half-Heusler CdLiP in F-43m, #216 | r2SCAN+rVV10 | formation energy from the elements -0.56 eV per atom
Na₂PbC₂O₆ in R-3, #148 | r²SCAN | formation energy from the elements -1.68 eV per atom
AgRb₃Te₂ in R-3c, #167 | r²SCAN | formation energy from the elements -0.97 eV per atom
WV₄O₁₃ in Pmm2, #25 | GGA-PBEsol | formation energy from the elements -2.28 eV per atom
Na₃RbO₂ in P4/nmm, #129 | r²SCAN | formation energy from the elements -1.28 eV per atom
Ni₃Zn₄O₈ in I4/mmm, #139 | r2SCAN+U | formation energy from the elements -1.36 eV per atom
BeSbF₅ in Pnma, #62 | r2SCAN+rVV10 | formation energy from the elements -2.91 eV per atom
Ca₂SbF₄ in R-3m, #166 | r²SCAN | formation energy from the elements -3.57 eV per atom
SnGe₂As₃ in C2/m, #12 | optB86b-vdW | formation energy from the elements -0.03 eV per atom
silicon diarsenide in P3, #143 | r2SCAN+rVV10 | formation energy from the elements 0.01 eV per atom; vs experimental value: SiAs2 (Pbam): formation enthalpy -11.1 kJ/mol (298 K, direct synthesis drop calorimetry)
WFe₃N₄ in Pmn2₁, #31 | r2SCAN+rVV10 | formation energy from the elements -0.22 eV per atom
LiBiF4 in I41/a | HSE | formation energy from the elements -2.67 eV per atom
WAgF₈ in P2₁/m, #11 | r2SCAN+U | formation energy from the elements -2.31 eV per atom
chalcopyrite CuInS2 in I-42d | r²SCAN | formation energy from the elements -0.64 eV per atom; vs experimental value: formation enthalpy -221.7 kJ/mol
MoVKCl₆ in P1, #1 | r2SCAN+U+rVV10 | formation energy from the elements -1.60 eV per atom
lithium chromate(V) in P-43m, #215 | r2SCAN+U | formation energy from the elements -1.95 eV per atom
Cr2Os3O10 in P42/mnm | r2SCAN+U | formation energy from the elements -1.60 eV per atom
MnMgBi₂O₆ in R3, #146 | r2SCAN+U | formation energy from the elements -1.87 eV per atom
yttrium nickelate in R-3, #148 | r2SCAN+U+rVV10 | formation energy from the elements -2.47 eV per atom
AgCr2O7 in Cmcm | r2SCAN+U | formation energy from the elements -1.29 eV per atom
PtLi₂S₂ in Immm, #71 | r2SCAN+D4 | formation energy from the elements -1.00 eV per atom
CaBa₂Si₂O₇ in P-42₁m, #113 | r²SCAN | formation energy from the elements -3.26 eV per atom
cotunnite-type ZrO2 in Pnma | HSE | formation energy from the elements -3.49 eV per atom; vs experimental value: ZrO2 (P21/c): formation enthalpy -1101 kJ/mol (at 298.15 K)
titanous chloride in Pnma, #62 | GGA-PBE | formation energy from the elements -1.49 eV per atom; vs experimental value: TiCl3 (phase not stated): formation enthalpy -172.3 kcal/mol (298 K, reduction equilibria)
RbFeOF2 in Ima2 | r2SCAN+U | formation energy from the elements -2.43 eV per atom
TaAgCl₇ in P-1, #2 | r2SCAN+rVV10 | formation energy from the elements -1.26 eV per atom
HgPbF₆ in R-3, #148 | r²SCAN | formation energy from the elements -1.90 eV per atom
AlGaLi₂Te₄ in I-4, #82 | r2SCAN+rVV10 | formation energy from the elements -0.77 eV per atom
AlNiSc in Cmcm, #63 | r²SCAN | formation energy from the elements -0.62 eV per atom
CdHg₃Se₄ in I-42m, #121 | r2SCAN+rVV10 | formation energy from the elements -0.35 eV per atom
CaCrSiO4 in C2/c | r²SCAN | formation energy from the elements -2.82 eV per atom
CaRu2SiAs in P4/mmm | r2SCAN+rVV10 | formation energy from the elements -0.76 eV per atom